Computed values

When CoNi2Cu in No. 12 is calculated with PET-OMat-S (machine-learned potential), the Voigt–Reuss–Hill shear modulus is 81.91 GPa, the VRH-averaged elastic modulus E is 214.3 GPa, the isotropic Poisson ratio (VRH) is 0.308, the isotropic aggregate V_P is 5.715 km s⁻¹, the speed of sound (shear waves, polycrystal) is 3.011 km s⁻¹ and the Debye temperature derived from elastic moduli is 450.4 K. We ran PET-OMat-S (machine-learned potential) on Rh in Fm-3m and found that its Voigt–Reuss–Hill shear modulus is 141.7 GPa, its VRH-averaged elastic modulus E is 356.1 GPa, its elastic modulus C11 is 389.1 GPa, its elastic modulus C12 is 170.8 GPa, its elastic modulus C44 is 168.8 GPa and its isotropic Poisson ratio (VRH) is 0.256. When it is measured, the shear modulus is 147 GPa (fcc), the Young's modulus is 386.4 GPa (298 K), the C11 is 413 GPa (fcc, 300 K), the C12 is 194 GPa (single crystal), the C44 is 184 GPa (single crystal) and the Poisson's ratio is 0.26 (fcc, 298 K, annealed). When HfZrCrN3 in No. 156 is calculated with MACE-MPA-0 (machine-learned potential), the Voigt–Reuss–Hill shear modulus is 112.2 GPa, the VRH-averaged elastic modulus E is 289.7 GPa, the elastic modulus C11 is 396.9 GPa, the elastic modulus C12 is 164.1 GPa, the elastic modulus C13 is 152.7 GPa and the elastic modulus C33 is 354.5 GPa. We ran PET-OMat-S+D3(BJ) (machine-learned potential) on BiSbSe2 in No. 156 and found that its Voigt–Reuss–Hill shear modulus is 18.37 GPa, its VRH-averaged elastic modulus E is 47.24 GPa, its elastic modulus C11 is 70.51 GPa, its elastic modulus C12 is 23.93 GPa, its elastic modulus C13 is 26.75 GPa and its elastic modulus C33 is 43.28 GPa. When HfAu3 in No. 166 is calculated with PET-OMat-S (machine-learned potential), the Voigt–Reuss–Hill shear modulus is 27.11 GPa, the VRH-averaged elastic modulus E is 76.42 GPa, the elastic modulus C11 is 160.3 GPa, the elastic modulus C12 is 130.3 GPa, the elastic modulus C13 is 117.1 GPa and the elastic modulus C33 is 225.3 GPa. We ran MACE-MPA-0 (machine-learned potential) on TiV in No. 141 and found that its Voigt–Reuss–Hill shear modulus is 16.43 GPa, its VRH-averaged elastic modulus E is 46.76 GPa, its elastic modulus C11 is 135.2 GPa, its elastic modulus C12 is 89.58 GPa, its elastic modulus C13 is 82.17 GPa and its elastic modulus C33 is 133.1 GPa. When ZrSSe in No. 156 is calculated with rev-vdW-DF2, the Voigt–Reuss–Hill shear modulus is 24.34 GPa, the VRH-averaged elastic modulus E is 59.41 GPa, the elastic modulus C11 is 120.6 GPa, the elastic modulus C12 is 25.20 GPa and the elastic modulus C13 is 9.15 GPa. When AlB2-type ZrB2 in P6/mmm is calculated with PET-OMat-S (machine-learned potential), the Voigt–Reuss–Hill shear modulus is 223.4 GPa, the VRH-averaged elastic modulus E is 504.3 GPa, the elastic modulus C11 is 529.5 GPa, the elastic modulus C12 is 38.11 GPa, the elastic modulus C13 is 123.9 GPa and the elastic modulus C33 is 408.8 GPa. In experiments on it, the shear modulus is 221 GPa, the Young's modulus is 450 GPa (ceramic), the C11 is 568 GPa (hexagonal), the C12 is 56.9 GPa (single crystal, 300 K), the C13 is 120.5 GPa (single crystal, 300 K) and the C33 is 436.1 GPa (single crystal, 300 K). When Mo6IrPt in Pm-3 is calculated with MACE-MPA-0 (machine-learned potential), the Voigt–Reuss–Hill shear modulus is 73.26 GPa, the VRH-averaged elastic modulus E is 203.0 GPa, the elastic modulus C11 is 441.5 GPa, the elastic modulus C12 is 221.3 GPa, the elastic modulus C44 is 55.47 GPa and the isotropic Poisson ratio (VRH) is 0.385. When In2AlP3 in No. 156 is calculated with r²SCAN, the Voigt–Reuss–Hill shear modulus is 39.16 GPa, the VRH-averaged elastic modulus E is 99.89 GPa, the elastic modulus C11 is 133.9 GPa, the elastic modulus C12 is 48.28 GPa and the elastic modulus C13 is 39.35 GPa. We ran SevenNet-l3i5 (machine-learned potential) on Co2Cu3Al5 in No. 123 and found that its Voigt–Reuss–Hill shear modulus is 36.40 GPa, its VRH-averaged elastic modulus E is 100.4 GPa, its elastic modulus C11 is 186.5 GPa, its elastic modulus C12 is 122.9 GPa, its elastic modulus C13 is 127.0 GPa and its elastic modulus C33 is 140.7 GPa. We ran PBE on Sc3Ru2 in No. 176 and found that its Voigt–Reuss–Hill shear modulus is 30.83 GPa, its VRH-averaged elastic modulus E is 84.11 GPa, its elastic modulus C11 is 132.4 GPa, its elastic modulus C12 is 79.84 GPa, its elastic modulus C13 is 81.15 GPa and its elastic modulus C33 is 192.8 GPa. We ran PET-OMat-S (machine-learned potential) on Ta3WVC5 in No. 160 and found that its Voigt–Reuss–Hill shear modulus is 176.0 GPa, its VRH-averaged elastic modulus E is 445.9 GPa, its elastic modulus C11 is 536.3 GPa, its elastic modulus C12 is 195.8 GPa, its elastic modulus C13 is 221.6 GPa and its elastic modulus C33 is 521.8 GPa. When Cs4BiTaF12 in No. 164 is calculated with SevenNet-0+D3(BJ) (machine-learned potential), the Voigt–Reuss–Hill shear modulus is 5.42 GPa, the VRH-averaged elastic modulus E is 14.35 GPa, the elastic modulus C11 is 24.96 GPa, the elastic modulus C12 is 10.93 GPa, the elastic modulus C13 is 8.96 GPa and the elastic modulus C33 is 16.66 GPa. When MoSSe in No. 164 is calculated with PET-OMat-S+D3(BJ) (machine-learned potential), the Voigt–Reuss–Hill shear modulus is 33.54 GPa, the VRH-averaged elastic modulus E is 83.76 GPa, the elastic modulus C11 is 189.3 GPa, the elastic modulus C12 is 49.50 GPa, the elastic modulus C13 is 14.28 GPa and the elastic modulus C33 is 58.14 GPa. We ran SevenNet-l3i5 (machine-learned potential) on Mn2Ni4AuSi in R-3m and found that its Voigt–Reuss–Hill shear modulus is 23.73 GPa, its VRH-averaged elastic modulus E is 67.60 GPa, its elastic modulus C11 is 224.6 GPa, its elastic modulus C12 is 122.4 GPa, its elastic modulus C13 is 100.9 GPa and its elastic modulus C33 is 240.3 GPa.